First-principles data

r2SCAN meta-GGA gives Sc4TiN5 in I4/mmm a V/N of 10.9 Å^3/atom. r²SCAN+rVV10 gives the (210) facet of InSb2Te in P4/mmm an E_vac − EF of 4.38 eV. Eliashberg theory (on r²SCAN's linear response, with PBEsol's spin-orbit correction) predicts that Ti4TaN4 in I4/m has a λep⟨(ħω)²⟩ in r²SCAN, including any correction for spin–orbit coupling of 916 meV² and a logarithmic moment ω_log of the Eliashberg spectral function at the r2SCAN level, after any spin-orbit correction of 33.6 meV. r2SCAN meta-GGA predicts that the (210) surface of Sr2AlNbO6 in Fm-3m has an E_surf of 1.50 J m-2. r2SCAN meta-GGA gives Hf3Si in P42/n a hyperbolic bandwidth of 0.00 eV, a chroma of 5, a L* colour parameter of 77, a CIELAB red–green component of 0.00, a color coordinate b* of 5 and a minimum plasma frequency over polarization directions of 1.30 eV. r2SCAN meta-GGA predicts that Sc2BiTe in P63/mmc has a V/N of 26.4 Å^3/atom. Ziman's formula (on r²SCAN's electron-phonon coupling, with PBEsol's spin-orbit correction) predicts that Sc4SbTe3 in I4/mmm has a d ln ρe-ph/dT at T = 300 K (r2SCAN, SOC-corrected where applicable) of 0.353 % per K. HSE06 hybrid DFT predicts that chalcopyrite LiAlTe2 (remark: without LO-TO splitting) has a maximum zone-center phonon frequency (no LO-TO splitting) of 340 cm^-1. PBE0 predicts that Al2HfO5 in Cmcm has a V/N of 11.1 Å^3/atom. r²SCAN+rVV10 gives Ac5Sb4Te in Immm a theoretical density of 7.55 g cm⁻³, an E_hull (compound itself excluded from the hull) of 2 meV per atom, a cohesive energy per atom of 4.88 eV per atom and a DOS at the Fermi level of 0.26 per eV per atom. Boltzmann equation in r²SCAN+U predicts that SrCo2(AsO4)2 in P-1 has a wave-like tunneling fraction of the lattice thermal conductivity at 300 K from the Boltzmann transport equation with r2SCAN+U of 33.11 % and a mean relative phonon linewidth at 300 K (BTE, r2SCAN+U) of 4.72 %. r²SCANh gives CaWO4 in I41/a (remark: without LO-TO splitting) a maximum zone-center phonon frequency (no LO-TO splitting) of 943 cm^-1. Experimentally, it has a highest zone-centre phonon of 911 cm⁻¹ (room-temperature Raman scattering). strained cells' stresses (r²SCAN+rVV10) gives ZnSe in P6222 an input longitudinal modulus for the AMSET calculation of 125 GPa. ensemble Monte Carlo (on r²SCAN's valleys corrected by HSE06, with an input set by hand) predicts that α-SnSe (bands: hse06, direction: fastest, kelvin: 300, field: 100, length: 50, screening: 0.074) (remark: with an input chosen by hand, with couplings borrowed from higher states) has a peak drift velocity vp of electrons of 0.70 10⁷ cm/s, an E-field to attain 90% of max. electron velocity of 80 kV/cm, an electron velocity roll-off from the peak field Ep to 2E_p of 15 %, an electron vd (100 kV/cm) of 0.69 10⁷ cm/s, an average electron energy at 100 kV/cm of 0.305 eV and a mean electron velocity over the first 50 nm of travel (E = 100 kV/cm) of 0.74 10⁷ cm/s. r²SCAN+rVV10 gives Ca2MgAs2 in Cmc21 an enthalpy of formation of -1.27 eV per atom. r2SCAN meta-GGA gives SrNi2As2 in I4/mmm a V/N of 18.3 Å^3/atom. r²SCANh gives Ca4Bi2O9 in P-3c1 a low-frequency dielectric constant of 10.6. r2SCAN meta-GGA gives Ti2CdN in P63/mmc a G-modulus of 92 GPa and an E-modulus of 227 GPa. r2SCAN meta-GGA predicts that CuBC4N4 in P-43m has an enthalpy of formation of 0.21 eV per atom. r²SCAN+U with independent particles and r²SCAN+U's gap, where absorption reaches 1 per μm predicts that Fe9O10 in P-1 (gap: own, wavelength: 633, thickness: 200) (remark: by direct transitions alone, 0.13 eV above the indirect gap) has a photon energy at which the absorption coefficient reaches 1 μm⁻¹ of 1.30 eV. r2SCAN meta-GGA predicts that Pd5B3 in I4/mcm has a √⟨v_F²⟩ of 3.56 10⁵ m/s, an intraband plasma frequency for a-axis polarisation of 3.54 eV, a ħω_p,b of 3.54 eV and a c-axis plasma energy ħω_p of 3.21 eV. DD-RSH-CAM with spin-orbit coupling predicts that Li2PbMgO4 in Pmn21 has a computed energy gap of 4.57 eV. r2SCAN meta-GGA gives Ag5Au4Sn in P-1 an enthalpy of formation of -0.05 eV per atom. vdW-DF-cx gives WRu3 in P63/mmc an enthalpy of formation of -0.06 eV per atom.